Calculated properties

Crystal; Space group; System; Functional; Remark; Result; measured
α-Cu3V2O8; P-1; Si substituting for V, 1 in 4; M06-SX; doubtful; calculated maximum gap around the Fermi energy 1.730 eV; undoped Cu3V2O8 (P-1): band gap = 2.18 eV (powder, diffuse reflectance)
Ca2CrNbO6; P21/c; (010) surface, 11.0 Å film; HSE12; not the ground state; largest on-site spin moment 2.576 μ_B; -
BiCs2Cl5; #107; neutral Cs self-interstitial (Cs_{i}), supercell size: 32 atoms, reference: pure elements; GGA-PBEsol; -; formation enthalpy -0.8 eV; -
ordered AgCl0.5Br0.5(010) slab; #42; 5.9 Å thick film; HSE06; -; "average nearest-neighbor distance ⟨d_NN⟩ 2.595 angstrom; height difference between the highest and lowest nuclei in the film 4.268 angstrom; minimum nearest-neighbour distance 2.553 angstrom"; -
Sr2Pd3AgBi4; P-4m2; neutral O interstitial, 30-atom cell; vdW-DF2; -; electronic density of states near the Fermi level (within about 0.4 eV) 0.431 states/eV per atom; -
pyrite-type palladium diselenide; -; Mg substitutional on Pd (Mg_{Pd}), site fraction 1/8; LDA; -; electronic density of states near the Fermi level (within about 0.4 eV) 0.537 states/eV per atom; -
ordered Sr0.25Ca0.75Au; #123; neutral Ca vacancy (V_{Ca}) (site 1 of 3), supercell size: 32 atoms, reference: pure elements; HSE06; doubtful: it includes the strain energy of another functional's geometry; formation enthalpy 1.8 eV; -
CdV2Br6; #12; 2D sheet, thickness of 2 layers; HSE12; not the ground state; magnetization M 0.7 μB/atom; -
PdPtZrMg; #216; Zn substitutional on Mg (Zn_{Mg}), site fraction 1/8; GGA-PBEsol; -; electronic density of states near the Fermi level (within about 0.4 eV) 0.601 states/eV per atom; -
Sn3TaSSe7; #156; Nb substitutional on Ta (Nb_{Ta}), site fraction 1/4; optB88-vdW; -; electronic density of states near the Fermi level (within about 0.4 eV) 0.214 states/eV per atom; -
TlYSSe; #186; P substitutional on S (P_{S}), site fraction 1/8; LC-ωPBE; -; calculated energy separation between the highest filled and lowest empty states 4.456 eV; -
ScYSi(100) slab; #139; 4.2 Å thick film; r²SCAN; -; electronic density of states near the Fermi level (within about 0.2 eV) 1.272 states/eV per atom; -